{"formula": "Ba2HfSnO6", "sg": "I4/mmm", "xc": "r2SCAN", "calculated band gap [eV]": 4.50}
{"formula": "Cl5 Pu1 Rb2", "sg": "Pnma", "xc": "r2SCAN+rVV10", "volume per atom [Å³ per atom]": 29.0, "measured": "volume = 29.81 Å³/atom (diffraction)"}